Nb3Cl8 (P-3m1): calculated and measured properties

### Formation energy
| source | value | notes |
|---|---|---|
| r2SCAN+rVV10 | -1.655 eV/atom | calculated |
| PBE+D3(BJ) | -1.397 eV/atom | calculated |
| lab | -1610 kJ/mol, or -1.52 eV/atom | formation enthalpy, Nb3Cl8 type |

### Lattice constant a
| source | value | notes |
|---|---|---|
| PBE+D3(BJ) | 6.712 Å | calculated |
| lab | 6.744 Å | hexagonal |

### Band gap
| source | value | notes |
|---|---|---|
| r2SCAN+rVV10 | 0.50 eV | calculated |
| DFT (LDA) | 0.00 eV | calculated |
| hybrid DFT (HSE06) | 1.11 eV | calculated |
| PBE+D3(BJ) | 0.00 eV | calculated |
| lab | 1.12 eV | optical gap, 100 nm, optical absorption peak |

### Density
| source | value | notes |
|---|---|---|
| r2SCAN+rVV10 | 3.87 g/cm³ | calculated |
| PBE+D3(BJ) | 3.932 g/cm³ | calculated |
| lab | 3.87 g/cm³ | hexagonal, X-ray density |

### Lattice constant c
| source | value | notes |
|---|---|---|
| PBE+D3(BJ) | 12.14 Å | calculated |
| lab | 12.268 Å | hexagonal |
| lab | 12.281 Å | 300 K, synchrotron powder XRD |